Simulation summary

Compound	Symmetry	Case	experiment	Method	Remark	Ionization energy [eV]
AlB2N2P	Imm2	(100)-oriented surface, 5.3-Å-thick slab	-	PBE+D3	-	4.52
Pb5SSe2Te2	R3m	(11-20)-oriented surface, 6.6-Å-thick slab	-	DFT (PBEsol)	-	4.58
zinc-blende gallium phosphide	F-43m	(110)-oriented surface, 21.1-Å-thick slab	ionisation energy = 6.01 eV ((110) face)	r2SCAN meta-GGA	-	5.53
rutile hafnia	-	(001)-oriented surface, 8.0-Å-thick slab	-	DFT (PBEsol)	-	5.24
ZrTiN2I2	Pmm2	sheet, 2 layers	-	DFT (PBE)	doubtful	5.31
hexagonal sodium bismuthide	P63/mmc	(0001)-oriented surface, 14.4-Å-thick slab	-	DFT (PBEsol)	-	2.83
ScAlN2	P3m1	(11-20) surface, 8.3 Å film	-	DFT (PBE)	-	4.26
wurtzite InN	P63mc	(10-10) surface, 12.4 Å film	-	PW91	-	5.13